{"compound": "NbAlN₂", "space_group": "P3̄m1", "system": "biaxially strained by +1.2% in the (0001) plane", "method": "LDA", "volume [Å³ per atom]": 10}
{"compound": "HfZrTiO₆", "space_group": "Imm2", "method": "MACE-MPA-0 (machine-learned potential)", "volume [Å³ per atom]": 11}
{"compound": "ordered CdS₀.₅Te₀.₅", "space_group": "P3m1", "method": "Stillinger-Weber (force field)", "volume [Å³ per atom]": 29}
{"compound": "HfSnTe₃S", "space_group": "Pm", "method": "PBE+D3(BJ)", "volume [Å³ per atom]": 29}
{"compound": "AlTaO4", "space_group": "Cmc21", "system": "+1.5% biaxial strain in the (001) plane", "method": "PBEsol", "volume [Å³ per atom]": 12, "lab value": "unstrained AlTaO4 (C2/m): volume = 11.73 Å³/atom (diffraction)"}
{"compound": "TiSnS2Se2", "space_group": "P3m1", "method": "MACE-MPA-0+D3(BJ) (machine-learned potential)", "volume [Å³ per atom]": 22}
{"compound": "wurtzite InP", "space_group": "P63mc", "method": "LDA", "volume [Å³ per atom]": 25, "lab value": "InP (F-43m): volume = 25.41 Å³/atom (diffraction)"}
{"compound": "MoNbWC₃", "space_group": "P3m1", "method": "PBEsol", "volume [Å³ per atom]": 10}
{"compound": "wurtzite aluminium nitride", "space_group": "P6₃mc", "system": "+1% [112̄0] uniaxial strain", "method": "MEAM (force field)", "volume [Å³ per atom]": 10, "lab value": "unstrained AlN (P63mc): volume = 10.43 Å³/atom (diffraction)"}
{"compound": "ordered Ge₂.₅Si₀.₅N₄", "space_group": "Pm", "system": "+1.5% [010] uniaxial strain", "method": "PET-OMAD-S (machine-learned potential)", "volume [Å³ per atom]": 12}
{"compound": "ordered Sc₀.₇₅In₀.₂₅N", "space_group": "Pm3̄m", "method": "PET-MAD-S 1.6 (machine-learned potential)", "volume [Å³ per atom]": 12}
{"compound": "AlBN₂", "space_group": "Pmma", "method": "rev-vdW-DF2", "volume [Å³ per atom]": 12}
{"compound": "GeSi₅", "space_group": "I4̄m2", "method": "GFN1-xTB (tight binding)", "volume [Å³ per atom]": 22}
{"compound": "GdCuSn", "space_group": "P6₃mc", "system": "+1% [11̄00] uniaxial strain", "method": "MACE-MPA-0 (machine-learned potential)", "volume [Å³ per atom]": 22}
{"compound": "TaCo2", "space_group": "Fd-3m", "method": "PBE", "volume [Å³ per atom]": 13, "lab value": "volume = 12.59 Å³/atom (diffraction)"}
{"compound": "TaWCo6", "space_group": "P-6m2", "system": "-1% biaxial strain in the (10-10) plane", "method": "PBE", "volume [Å³ per atom]": 12}